Calculated properties

Task: estimate the DFT-r2SCAN result for Na2SiS3 in #36.
Answer: V/N 23.9 Å³/atom

Q: What does DFT-r2SCAN give for Cs3BaHTe2 in I4mm?
A: The enthalpy of formation is -1.17 eV per atom.

Q: What does a calculation of effective masses (r2SCAN on HSE06's structure, without spin-orbit coupling) give for lead zirconate titanate 50/50 in #99 (remark: or more)?
A: The heaviest principal electron mass is 50 m_0.

Task: estimate the DFT-r2SCAN result for Pb2TeO5 in #15.
Answer: conduction-band effective mass 0.50 m_0

Q: What does DFT-r2SCAN give for RuRh2H8 in P4/mmm?
A: The logarithmically averaged phonon energy ħω_log is 33.9 meV and the λ_ep⟨(ħω)²⟩ with the r²SCAN functional is 676 meV².

Q: What does PET-OMAD, anharmonic (SCPH) (on a structure that the potential relaxed and DFT didn't) give for PbCdF4 in #166 (temperature: 300)?
A: The static frequency of the softest supercell mode at 300 K from SCPH with an MLIP is 33 cm-1, the SCPH static frequency of the lowest cell-doubling phonon at 300 K with an MLIP is 33 cm-1, the static frequency of the lowest-lying zone-centre optic mode, provided it is polar, at 300 K by SCPH with a machine-learning interatomic potential is 58 cm-1, the σ^A(300 K) from SCPH using an ML potential is 0.44, the vibrational free energy F_vib at T = 300 K (SCPH, ML potential) is -19.9 meV per atom and the onset temperature of phonon stability (SCPH, ML potential) is 0.0 K.

Q: What does r2SCAN+rVV10 give for Mg2ZnSb2 in #156?
A: The calculated density is 4.87 g/cc, the E_compound − E_competing phases is 12 meV per atom and the E_coh per atom is 2.51 eV per atom.

Q: What does r2SCAN+rVV10 give for KNaAl2Se4 in #97?
A: The computed volume deformation potential a_V of the bandgap is -3.28 eV, the pressure derivative of the band gap is 106.0 meV per GPa and the computed volume deformation potential of the minimum direct band gap is -3.14 eV.

Task: estimate the DFT-HSE06 result for lithium tetrahydridoberyllate in #227.
Answer: computed direct band gap 5.51 eV

Task: estimate the r2SCAN+rVV10 result for PbGaI5 in P4/n.
Answer: hole effective mass in the heaviest direction 3.71 m_0, VB1–VB2 splitting at the VBM 0.00 eV, smallest vertical gap to the next band up among states near the conduction band edge 0.00 eV, closest approach in energy of the top valence band to the next lower band around the VBM 0.00 eV and limited density-of-states mass m_de for electrons 2.48 m_0

Task: estimate the DFT-HSE06 result for Rb3BP2 in #71.
Answer: computed energy gap 2.23 eV

Task: estimate the r2SCAN+rVV10 result for Mg2PBr in #166.
Answer: calculated density 3.11 g/cc, E_compound − E_competing phases 70 meV per atom and E_coh per atom 3.24 eV per atom

Task: estimate the r2SCAN+rVV10 result for lithium aluminum hexafluoride in #167.
Answer: lowest optical phonon frequency at Γ 56 cm-1 and highest phonon frequency at Γ with the non-analytical term correction 734 cm-1

Q: What does r2SCAN+rVV10 give for Ag5PSe4Cl2 in #38?
A: The net spin moment is 0.00 μ_B/atom.

As measured, Sn2P2Se6 (Pc) has a band gap of 2.0 eV (77 K).
Q: What does DFT-HSE06 give for tin hexaselenohypodiphosphate in #148?
A: The computed direct band gap is 1.76 eV.

Task: estimate the the Bethe-Salpeter equation (on r2SCAN's bands, from G0W0's gap) result for columbite-type magnesium metavanadate in #60 (gap: G0W0).
Answer: computed first bright exciton energy (based on the G0W0 gap) 2.99 eV

Q: What does r2SCAN+rVV10 give for Pt2H in #8?
A: The enthalpy of formation is 0.06 eV per atom.

Task: estimate the Boltzmann equation in PET-MAD, on a structure that the potential relaxed and DFT didn't result for BaPtO2 in #63 (temperature: 300).
Answer: orientationally averaged κ_ph at T = 300 K from the BTE with MLIP force constants 4.30 W/m·K, lattice thermal conductivity (LTC) along the highest-LTC direction, MLFF-based BTE, 300 K 8.34 W/m·K, smallest eigenvalue of κ_lat (ML potential, phonon BTE, T = 300 K) 1.96 W/m·K, κ_L anisotropy (max/min) at 300 K from the phonon BTE with an ML potential 4.26, direction-averaged LTC in the isotopically pure limit at 300 K (MLP-based phonon BTE) 4.33 W/m·K and mean ratio of phonon linewidth to phonon frequency at 300 K from the Boltzmann equation with MLIP force constants 3.4 %

Task: estimate the DFT-r2SCAN result for Ba2RhPaO6 in #225.
Answer: V/N 14.8 Å³/atom

Q: What does r2SCAN+rVV10 give for NaWO3(OH)·H2O in P21?
A: The calculated density is 4.92 g/cc and the E_coh per atom is 4.83 eV per atom.

Task: estimate the r2SCAN+rVV10 result for La3In3SnTe7 in #146.
Answer: static dielectric constant κ 26.1

Q: What does r2SCAN+rVV10 give for BiTaS2 in P63/mmc?
A: The calculated density is 8.79 g/cc, the E_compound − E_competing phases is 22 meV per atom, the E_coh per atom is 5.18 eV per atom and the total density of states (TDOS) at E_F is 0.20 per eV per atom.

Task: estimate the r2SCAN+rVV10 result for KAsSe2 in #2.
Answer: enthalpy of formation -0.69 eV per atom

In experiments on BiSCl (Pnma), the band gap is 1.89 eV (experimental value quoted from Springer Materials).
Q: What does derived from HSE06 and from r2SCAN's bands fitted to HSE06's (with spin-orbit coupling) give for demicheleite-(Cl) (bismuth thiochloride) (temperature: 300, bands: hse06, carriers: electrons, doping: 19)?
A: The computed band gap with SOC is 1.91 eV.